Simulation summary

* SnZnAsP (I212121): DFT (r2SCAN) slope of E_g(T) at room temperature from lattice expansion alone -0.09 meV/K, thermal-expansion term of the zero-point band-gap renormalisation -22 meV, thermal expansion (TE) correction to the static-lattice bandgap at room temperature -36 meV
* β-strontium orthosilicate: DFT (r2SCAN) slope of E_g(T) at room temperature from lattice expansion alone -0.26 meV/K, thermal-expansion term of the zero-point band-gap renormalisation -55 meV, thermal expansion (TE) correction to the static-lattice bandgap at room temperature -108 meV
* α-Zn2BaAs2 (Pnma): DFT (r2SCAN) slope of E_g(T) at room temperature 0.00 meV/K, zero-point renormalization of the band gap -23 meV, band-gap renormalisation ΔE_g at room temperature -20 meV, E_g(300 K) − E_g(0 K) 3 meV, average ion-clamped dielectric constant 12.50
* ordered Ga1.5Al0.5O3 (R-3): DFT (r2SCAN) phonon-induced slope of E_g(T) at room temperature without thermal expansion -0.59 meV/K, fixed-lattice el-ph contribution to ΔE_g(ZPR) -517 meV, electron-phonon renormalization of the band gap at room temperature (fixed lattice) -599 meV
* CaGe2O5 (Pbam): DFT (r2SCAN) phonon-induced slope of E_g(T) at room temperature without thermal expansion -0.61 meV/K, fixed-lattice el-ph contribution to ΔE_g(ZPR) -581 meV, electron-phonon renormalization of the band gap at room temperature (fixed lattice) -676 meV
* ordered In0.75Ga0.25N (Cm): DFT (r2SCAN) slope of E_g(T) at room temperature -0.23 meV/K, zero-point renormalization of the band gap -110 meV, band-gap renormalisation ΔE_g at room temperature -150 meV, E_g(300 K) − E_g(0 K) -40 meV, average ion-clamped dielectric constant 8.20
* copper thiophosphate (Cu3PS4) (Pmn21): DFT (r2SCAN) slope of E_g(T) at room temperature from lattice expansion alone -0.06 meV/K, thermal-expansion term of the zero-point band-gap renormalisation -15 meV, thermal expansion (TE) correction to the static-lattice bandgap at room temperature -26 meV
* ordered Sc0.125Ga0.875N (Cm): DFT (r2SCAN) slope of E_g(T) at room temperature from lattice expansion alone -0.09 meV/K, thermal-expansion term of the zero-point band-gap renormalisation -53 meV, thermal expansion (TE) correction to the static-lattice bandgap at room temperature -64 meV
* ordered Ga0.875Al0.125Sb (F-43m): DFT (r2SCAN) slope of E_g(T) at room temperature from lattice expansion alone -0.11 meV/K, thermal-expansion term of the zero-point band-gap renormalisation -24 meV, thermal expansion (TE) correction to the static-lattice bandgap at room temperature -42 meV
* B3 beryllium selenide: DFT (r2SCAN) slope of E_g(T) at room temperature -0.29 meV/K, zero-point renormalization of the band gap -136 meV, band-gap renormalisation ΔE_g at room temperature -182 meV, E_g(300 K) − E_g(0 K) -46 meV, average ion-clamped dielectric constant 5.60 [lab value: electronic permittivity = 6.1]
* ordered Mg0.5Cd0.5Te (R3m): DFT (r2SCAN) slope of E_g(T) at room temperature -0.61 meV/K, zero-point renormalization of the band gap -73 meV, band-gap renormalisation ΔE_g at room temperature -218 meV, E_g(300 K) − E_g(0 K) -145 meV, average ion-clamped dielectric constant 6.10
* rock-salt BaO (Fm-3m): DFT (r2SCAN) phonon-induced slope of E_g(T) at room temperature without thermal expansion -0.13 meV/K, fixed-lattice el-ph contribution to ΔE_g(ZPR) -292 meV, electron-phonon renormalization of the band gap at room temperature (fixed lattice) -284 meV
* BaSrMgTeO6 (F-43m): DFT (r2SCAN) phonon-induced slope of E_g(T) at room temperature without thermal expansion -0.72 meV/K, fixed-lattice el-ph contribution to ΔE_g(ZPR) -470 meV, electron-phonon renormalization of the band gap at room temperature (fixed lattice) -584 meV
* lutetium pyrosilicate (Lu2Si2O7) (C2/m): DFT (r2SCAN) slope of E_g(T) at room temperature -1.07 meV/K, zero-point renormalization of the band gap -643 meV, band-gap renormalisation ΔE_g at room temperature -819 meV, E_g(300 K) − E_g(0 K) -176 meV, average ion-clamped dielectric constant 3.10
* strontium magnesium tungstate (Sr2MgWO6) (I4/m): DFT (r2SCAN) slope of E_g(T) at room temperature from lattice expansion alone -0.07 meV/K, thermal-expansion term of the zero-point band-gap renormalisation -14 meV, thermal expansion (TE) correction to the static-lattice bandgap at room temperature -29 meV
* Ag3P11 (Cm): DFT (r2SCAN) slope of E_g(T) at room temperature -0.22 meV/K, zero-point renormalization of the band gap -53 meV, band-gap renormalisation ΔE_g at room temperature -92 meV, E_g(300 K) − E_g(0 K) -39 meV, average ion-clamped dielectric constant 10.50
* HgP2 (Pna21): DFT (r2SCAN) phonon-induced slope of E_g(T) at room temperature without thermal expansion -0.43 meV/K, fixed-lattice el-ph contribution to ΔE_g(ZPR) -71 meV, electron-phonon renormalization of the band gap at room temperature (fixed lattice) -163 meV
* rock-salt CaO (Fm-3m): DFT (r2SCAN) slope of E_g(T) at room temperature -0.26 meV/K, zero-point renormalization of the band gap -373 meV, band-gap renormalisation ΔE_g at room temperature -398 meV, E_g(300 K) − E_g(0 K) -25 meV, average ion-clamped dielectric constant 3.50 [lab value: electronic permittivity = 3.33 (rocksalt)]
* spinel MgTm2Se4: DFT (r2SCAN) (remark: 4f levels left out) phonon-induced slope of E_g(T) at room temperature without thermal expansion -0.28 meV/K, fixed-lattice el-ph contribution to ΔE_g(ZPR) -97 meV, electron-phonon renormalization of the band gap at room temperature (fixed lattice) -148 meV
* alpha-SnS (Pnma): DFT (r2SCAN) phonon-induced slope of E_g(T) at room temperature without thermal expansion -0.34 meV/K, fixed-lattice el-ph contribution to ΔE_g(ZPR) -64 meV, electron-phonon renormalization of the band gap at room temperature (fixed lattice) -138 meV
* SnZnSbP (Cc): DFT (r2SCAN) phonon-induced slope of E_g(T) at room temperature without thermal expansion -0.21 meV/K, fixed-lattice el-ph contribution to ΔE_g(ZPR) -28 meV, electron-phonon renormalization of the band gap at room temperature (fixed lattice) -75 meV
* ordered In0.875Al0.125Sb (F-43m): DFT (r2SCAN) slope of E_g(T) at room temperature -0.30 meV/K, zero-point renormalization of the band gap -37 meV, band-gap renormalisation ΔE_g at room temperature -102 meV, E_g(300 K) − E_g(0 K) -65 meV, average ion-clamped dielectric constant 14.40
* scheelite hafnium germanate: DFT (r2SCAN) slope of E_g(T) at room temperature from lattice expansion alone -0.09 meV/K, thermal-expansion term of the zero-point band-gap renormalisation -42 meV, thermal expansion (TE) correction to the static-lattice bandgap at room temperature -56 meV
* ZnSrAsO (P-3m1): DFT (r2SCAN) phonon-induced slope of E_g(T) at room temperature without thermal expansion -0.13 meV/K, fixed-lattice el-ph contribution to ΔE_g(ZPR) -86 meV, electron-phonon renormalization of the band gap at room temperature (fixed lattice) -104 meV
* BaSi(PO4)2 (C2/m): DFT (r2SCAN) phonon-induced slope of E_g(T) at room temperature without thermal expansion -0.83 meV/K, fixed-lattice el-ph contribution to ΔE_g(ZPR) -632 meV, electron-phonon renormalization of the band gap at room temperature (fixed lattice) -779 meV
* Sc2TeSe2 (Immm): DFT (r2SCAN) phonon-induced slope of E_g(T) at room temperature without thermal expansion -0.12 meV/K, fixed-lattice el-ph contribution to ΔE_g(ZPR) -54 meV, electron-phonon renormalization of the band gap at room temperature (fixed lattice) -74 meV
* Mg2CaAs2 (P-3m1): DFT (r2SCAN) slope of E_g(T) at room temperature from lattice expansion alone 0.08 meV/K, thermal-expansion term of the zero-point band-gap renormalisation 6 meV, thermal expansion (TE) correction to the static-lattice bandgap at room temperature 25 meV
* In2ZnSe3S (P1): DFT (r2SCAN) slope of E_g(T) at room temperature -0.55 meV/K, zero-point renormalization of the band gap -75 meV, band-gap renormalisation ΔE_g at room temperature -202 meV, E_g(300 K) − E_g(0 K) -127 meV, average ion-clamped dielectric constant 6.60
* arsenopyrite-type FeAsTe: DFT (r2SCAN) phonon-induced slope of E_g(T) at room temperature without thermal expansion -0.30 meV/K, fixed-lattice el-ph contribution to ΔE_g(ZPR) -63 meV, electron-phonon renormalization of the band gap at room temperature (fixed lattice) -119 meV
* AgIn5Te4Se4 (P-42m): DFT (r2SCAN) (remark: By 300 K the gap moves by over half of itself, which is too much for a theory of second order) phonon-induced slope of E_g(T) at room temperature without thermal expansion -0.47 meV/K, fixed-lattice el-ph contribution to ΔE_g(ZPR) -51 meV, electron-phonon renormalization of the band gap at room temperature (fixed lattice) -166 meV
* ordered Mg0.5Zn0.5Te0.5Se0.5 (R3m): DFT (r2SCAN) slope of E_g(T) at room temperature from lattice expansion alone -0.06 meV/K, thermal-expansion term of the zero-point band-gap renormalisation -19 meV, thermal expansion (TE) correction to the static-lattice bandgap at room temperature -26 meV
* AlZnPS (R3m): DFT (r2SCAN) phonon-induced slope of E_g(T) at room temperature without thermal expansion -0.48 meV/K, fixed-lattice el-ph contribution to ΔE_g(ZPR) -124 meV, electron-phonon renormalization of the band gap at room temperature (fixed lattice) -216 meV